Al1 In2 N1 P2 (P3m1, no. 156); DFT-PBEsol; wavenumber of the lowest-lying optical phonon at the Brillouin zone centre (negative if imaginary) 44.13 cm^-1
NbW3Si8 (Pmmm); MS-PBEl; formation energy -0.31 eV per atom
B2 Ge1 O6 Pb1 (R$\bar{3}$, no. 148); DFT-r2SCAN; atomic volume 11.0 A^3/atom
Cu2 Mg1 Ta1 (P4/mmm, no. 123), in the MgTaRu$_{2}$ lattice; DFT-r2SCAN (remark: without LO-TO splitting); top zone-centre optical mode 281 cm^-1
ordered BeZn$_{2}$SeTe$_{1.5}$S$_{0.5}$ (Cm, no. 8); DFT-PBEsol; isotropic aggregate V$_{P}$ 4.474 km s⁻¹; isotropic aggregate V$_{S}$ 2.474 km s⁻¹; Debye temperature derived from elastic moduli 290.6 K
Mg1 O3 Sn1 (C2/m, no. 12); G0W0+BSE; refractive index at 589 nm including excitonic effects 1.907
ordered ZnGa$_{1.5}$Al$_{0.5}$O$_{4}$ (R$\bar{3}$m, no. 166), under biaxial strain of +3% in the (0001) plane; DFT-HSE06; computed lowest direct bandgap 4.295 eV
V3Pd2 (I4/mmm); DFT-HSE06; atomic volume 13.8 A^3/atom
Ag1 In2 Sr1 (R3m, no. 160); MS0; average DOS within approximately ±0.2 eV of the Fermi level 0.369 states/eV per atom; Fermi-surface average of v$_{F}$ 7.616 10⁵ m/s
Ni1 Ru2 W1 (I4/mmm, no. 139), in the WCo$_{2}$Ni lattice; DFT-r2SCAN; average nearest-neighbor distance ⟨d$_{NN}$⟩ 2.514 Å; mean distance d$_{avg}$ of the 12 nearest atoms from the Ru site 2.528 Å
ordered Mg$_{0.5}$Zn$_{0.5}$S$_{0.25}$Se$_{0.75}$ (P3m1, no. 156), -1% axial strain in the [11$\bar{2}$0] direction; DFT-PBEsol; ε$_{s}$ 8.7
ordered TiMnAl$_{0.5}$Ga$_{1.5}$ (I4mm, no. 107); MACE-MPA-0 (machine-learned potential); Hill shear modulus 61.42 GPa; isotropic Young's modulus in the Voigt–Reuss–Hill (VRH) scheme 156.8 GPa; frequency of the highest optical mode at Γ in the computed cell 279.3 cm^-1; mixing energy relative to TiMnAl$_{2}$ and TiMnGa$_{2}$ in the P4/mmm structure -1.174 meV per atom; Poisson's ratio (Voigt–Reuss–Hill average) 0.277; isotropic aggregate V$_{P}$ 5.659 km s⁻¹
Se2 Te1 Zn3 (Imm2, no. 44); DFT-PBEsol (remark: without LO-TO splitting); top zone-centre optical mode 219 cm^-1
Mo1 Ru3 (P6$_{3}$/mmc, no. 194); MS0; average DOS within approximately ±0.2 eV of the Fermi level 0.962 states/eV per atom
HfRhSi2 (Pmn21); DFT-HSE06; computed band-gap energy 0.00 eV
BaSnF6 (Fm-3m), -0.8% biaxial strain in the (001) plane; DFT-r2SCAN; wavenumber of the lowest-lying optical phonon at the Brillouin zone centre (negative if imaginary) -41.14 cm^-1; average electronic part of the relative permittivity 1.800; static refractive index n(0) averaged over directions 1.341; birefringence (n$_{e}$ − n$_{o}$) -0.002
As1 Au2 In1 S4 (P1, no. 1), at a pressure of 6 GPa; HISS; computed lowest direct bandgap 1.567 eV
S (C222$_{1}$, no. 20); BEEF-vdW; wavenumber of the lowest-lying optical phonon at the Brillouin zone centre (negative if imaginary) 43.16 cm^-1
Co3 Mo1 Ru3 Ti1 (P$\bar{4}$m2, no. 115); DFT-r2SCAN; average DOS within approximately ±0.2 eV of the Fermi level 0.974 states/eV per atom
Pb3 Sn1 Te4 (R$\bar{3}$m, no. 166); GFN1-xTB (tight binding); bulk modulus B 100 GPa
ordered RhBiSe$_{0.75}$S$_{0.25}$ (R3, no. 146), +1.6% axial strain in the [11$\bar{2}$0] direction; PET-OMAD-S (machine-learned potential); E$_{strain}$ 2.214 meV per atom; uniaxial stress σ (positive in tension) 2.169 GPa
N1 Ta1 (I4$_{1}$md, no. 109), under biaxial strain of +1.6% in the (001) plane; DFT-r2SCAN; atomic volume 11.1 A^3/atom; vs experiment: unstrained N1 Ta1 (P6/mmm): volume 11.31 Å³/atom (diffraction)
Cu1 Lu1 Sn1 (P6$_{3}$/mmc, no. 194); BEEF-vdW; average DOS within approximately ±0.2 eV of the Fermi level 0.387 states/eV per atom
As1 Ga1 Ni5 (P4/mmm, no. 123); DFT-r2SCAN; a 3.628 Å; lattice parameter c 6.329 Å; crystallographic density D$_{x}$ 8.732 g/cc; average nearest-neighbor distance ⟨d$_{NN}$⟩ 2.371 Å
Ba3Pt3Al2ZnIn3 (Cm); DFT-r2SCAN; average distance from Zn to its 6 nearest neighbors 2.733 Å; average distance from Al to its 6 nearest neighbors 2.716 Å
C1 Ge5 (P3m1, no. 156); HSEsol; computed band-gap energy 0.00 eV
Cl2 I1 Rb1 (R$\bar{3}$m, no. 166); PET-OMat-S (machine-learned potential); formation energy -1.26 eV per atom; vs experiment: Cl2 I1 Rb1 (Pnma): formation enthalpy -491.3 kJ/mol (powder, reaction calorimetry with aqueous silver nitrate)
L11 PtPd (R-3m); PBEsol+SOC; average DOS within approximately ±0.2 eV of the Fermi level 1.671 states/eV per atom; Fermi-surface average of v$_{F}$ 3.389 10⁵ m/s
zinc blende CdTe, +1.12% shear, axes [001] and [110]; bond-order (force field); E$_{strain}$ 0.264 meV per atom; shear stress τ 0.221 GPa
Cu2 La1 Zn3 (P6/mmm, no. 191); DFT-r2SCAN; average DOS within approximately ±0.2 eV of the Fermi level 0.482 states/eV per atom; isotropically averaged Drude plasma energy 5.152 eV; intraband plasma energy for polarisation parallel to the basal plane 4.969 eV; Drude plasma energy ħω_p along the c axis 5.501 eV; product of resistivity and electron mean free path, averaged over directions 11.99 10⁻¹⁶ Ω m²; bulk resistivity × MFP, basal plane 12.48 10⁻¹⁶ Ω m²
AgAuN4Te2 (P-1), +0.75% uniaxial strain along [010]; rVV10; computed lowest direct bandgap 0.885 eV
SrMg2As2 (P-3m1), +3% uniaxial strain along [0001]; vdW-DF-cx; computed lowest direct bandgap 1.491 eV